First-principles data

| Formula | Symmetry | Theory | Result | lab value |
|---|---|---|---|---|
| ZrRuO₄ | Cmmm, no. 65 | r2SCAN | maximum magnetic moment on an individual atom 1.12 μ_B; volume magnetization μ_0M 0.00 T; energy by which FM order is favored over the best competing order -106 meV per magnetic atom | - |
| VMoN₂ | P6₃/mmc, no. 194 | r2SCAN | bulk modulus K 293 GPa | - |
| HgSnBi₂ | R3̄m, no. 166 | the relaxation of a second structure type (r2SCAN+rVV10) | DFT bandgap difference (chalcopyrite minus original structure) 0.00 eV; volume difference of the chalcopyrite polymorph relative to the original structure 27.1 % | - |
| ZnCN₂ | I4̄m2, no. 119 | r2SCAN+rVV10 | average volume per atom 12.8 Å3/atom | ZnCN2 (I-42d): volume 13.16 Å³/atom (293 K, diffraction) |